Q: What does GGA-PBEsol give for alpha-VIr (Cmmm, orthorhombic)?
A: The volume per atom is 13 Å³/atom.
As measured, VIr (Cmmm) has a volume of 13.67 Å³/atom (diffraction).

Q: What does GAM give for In$_{4}$Bi$_{3}$Sb (P-43m, cubic)?
A: The volume per atom is 42 Å³/atom.

Task: estimate the r²SCAN result for ordered Mg$_{0.5}$Cd$_{0.5}$Te (Pmc2$_{1}$, orthorhombic).
Answer: volume per atom 35 Å³/atom

Q: What does optB88-vdW give for rock-salt InSe (Fm-3m, cubic)?
A: The volume per atom is 26 Å³/atom.

Task: estimate the r²SCAN result for HfZrAg2 (P4mm).
Answer: volume per atom 20 Å³/atom

Task: estimate the SevenNet-l3i5 (machine-learned potential) result for SmZn$_{2}$Al$_{2}$ (I4/mmm, tetragonal) (remark: not the ground state).
Answer: volume per atom 19 Å³/atom

Task: estimate the GGA-PBEsol result for Ag$_{2}$TaPO$_{6}$ (C2/m, monoclinic).
Answer: volume per atom 13 Å³/atom

Q: What does SevenNet-l3i5+D3(BJ) (machine-learned potential) give for anatase (TiO$_{2}$)?
A: The volume per atom is 12 Å³/atom.
When TiO2 (I41/amd) is measured, the volume is 11.35 Å³/atom (298 K, diffraction).